DFT results

With r²SCAN, we obtain for Cl4 Gd3 La1 O4 in Amm2 a mean La Bader volume of 18.4 Å3, a mean Gd Bader volume of 15.3 Å3, a mean O Bader volume of 12.3 Å3 and a mean Cl Bader volume of 25.7 Å3.
Measurements on PbRe2O8 (P31m) find a volume of 15.33 Å³/atom (diffraction). Calculations on PbRe2O8 (lead(II) perrhenate) in P31m with r²SCAN yield a mean atomic volume of 16 Å³/atom.
Calculations on Hf5 Mg3 in Pmm2 with r²SCAN yield an imaginary dielectric function ε_2 (interband only) at 3 eV of 13 and an imaginary dielectric function ε_2 (interband only) at 5 eV of 5.9.
Calculations on Bi2 Ni1 O8 U1 in Cmmm with r²SCAN+U yield a 6s-projected electron count per Bi site in the occupied bands of 1.5, an occupied Bi 6s band centre relative to E_F of -8.94 eV, a 6p-projected electron count per Bi site in the occupied bands of 1.1, an occupied Bi 6p band centre relative to E_F of -5.07 eV, a 3d-projected electron count per Ni site in the occupied bands of 8.2 and an occupied Ni 3d band centre relative to E_F of -3.75 eV.
With HSE06, we obtain for Ce1 La1 S4 Tl2 in P2/m a computed smallest direct gap of 2.68 eV.
With r²SCAN, we obtain for As2 Fr1 O8 Sb1 in P-3 a computed band gap E_g of 3.3 eV.
Calculations on C32H28Co3N6O10 in P-1 with HSE06 yield a computed band gap E_g of 3.0 eV.
With r²SCAN, we obtain for Cu1 La4 Rh1 in P21/m a d ln M/d ln V of 5.15 and a bulk modulus B of 34.5 GPa.
Calculations on Al1 Ti1 Zn1 Zr1 in P4mm with r²SCAN yield a hyperbolic window width of 0.00 eV and an average interband contribution to Im(ε) in the 800–2500 nm range of 40.
Calculations on In1 La5 S8 in I-4 with r²SCAN yield a mean La Bader volume of 20.7 Å3, a mean In Bader volume of 24.1 Å3 and a mean S Bader volume of 27.0 Å3.
Calculations on Ge2 S1 Se1 Y4 in P2/m with r²SCAN yield an Y 4d PDOS at E_F (states/eV/Y atom) of 0.16, a Ge 4s PDOS at E_F (states/eV/Ge atom) of 0.00, a Ge 4p PDOS at E_F (states/eV/Ge atom) of 0.19, a Se 4p PDOS at E_F (states/eV/Se atom) of 0.041 and a S 3p PDOS at E_F (states/eV/S atom) of 0.038.
With r²SCAN+rVV10, we obtain for Cd1 K1 Se2 Tl1 in C2/m a hole eff. mass (10° from ab-plane normal) of 0.32 m_e, an effective mass of holes at 10° to the a-axis of 0.83 m_e and a hole effective mass along the b axis of 3.7 m_e.
Calculations on Sr4Ag3Al in Pmm2 with r²SCAN yield an imaginary dielectric function ε_2 (interband only) at 0.5 eV of 77, an imaginary dielectric function ε_2 (interband only) at 0.75 eV of 43, an imaginary dielectric function ε_2 (interband only) at 1 eV of 26, an imaginary dielectric function ε_2 (interband only) at 1.25 eV of 18, an imaginary dielectric function ε_2 (interband only) at 1.5 eV of 13 and an imaginary dielectric function ε_2 (interband only) at 2 eV of 9.2.
Calculations on Bi1 Sc1 Zr2 in Cmcm with r²SCAN yield an electric field gradient V_zz at Sc of -3.03 ×10²¹ V/m², a scandium electric field gradient (EFG) asymmetry parameter of 0.04, a magnitude of e²qQ/h at the Sc site of 16.1 MHz, a highest NQR transition frequency for Sc of 3.45 MHz, an electric field gradient V_zz at Bi of 0.58 ×10²¹ V/m² and a bismuth electric field gradient (EFG) asymmetry parameter of 0.50.
Calculations on In1 N1 Y2 in Cmcm with r²SCAN yield a 2p-projected electron count per N site in the occupied bands of 4.1 and an occupied N 2p band centre relative to E_F of -3.70 eV.
With r²SCAN+U, we obtain for Ba2AlWO6 in I4/mmm a formation energy per atom of -3.0 eV/atom.
Calculations on Ac1 Ag1 F8 K2 in P-1 with HSE06 yield a computed band gap E_g of 2.9 eV.
Calculations on C16H12FeN8 in C2/c with r²SCAN+rVV10 yield an average QTAIM charge of Fe of 1.41 e, an average QTAIM charge of C of 0.56 e, an average QTAIM charge of N of -1.39 e and an average QTAIM charge of H of 0.06 e.
Calculations on Co1 Ir2 Rh1 in I-4m2 with r²SCAN yield a Co 3d PDOS at E_F (states/eV/Co atom) of 1.27, a Rh 4d PDOS at E_F (states/eV/Rh atom) of 0.79 and an Ir 5d PDOS at E_F (states/eV/Ir atom) of 0.69.
With r²SCAN, we obtain for HfCoRhIn in F-43m a 5d-projected electron count per Hf site in the occupied bands of 3.0, an occupied Hf 5d band centre relative to E_F of -2.74 eV, a 3d-projected electron count per Co site in the occupied bands of 7.8, an occupied Co 3d band centre relative to E_F of -2.17 eV, a 4d-projected electron count per Rh site in the occupied bands of 8.3 and an occupied Rh 4d band centre relative to E_F of -2.88 eV.
With r²SCAN, we obtain for Ca1 Ga1 Ge2 Rh1 in I-4m2 an imaginary dielectric function ε_2 (interband only) at 0.5 eV of 24, an imaginary dielectric function ε_2 (interband only) at 0.75 eV of 27, an imaginary dielectric function ε_2 (interband only) at 1 eV of 30, an imaginary dielectric function ε_2 (interband only) at 1.25 eV of 27, an imaginary dielectric function ε_2 (interband only) at 1.5 eV of 25 and an imaginary dielectric function ε_2 (interband only) at 2 eV of 17.
With r²SCAN+rVV10 shifted to the HSE06 gap, we obtain for NpTe2Br2 in C2/m a computed onset–gap separation (E_onset − E_gap) of 0.44 eV, a threshold energy for direct absorption of 10 per micrometer of 1.00 eV and an ideal solar conversion efficiency of a 0.5 micron thick PV cell without phonon-assisted absorption of 11.0 %.
Calculations on MoNi2Pt6 in C2/m with r²SCAN yield a magnetic moment of 0.0 μB/atom.
Calculations on As2 Ba2 Cu1 in C2/m with r²SCAN+rVV10 yield an imaginary dielectric function ε_2 (interband only) at 3 eV of 9.9 and an imaginary dielectric function ε_2 (interband only) at 5 eV of 7.9.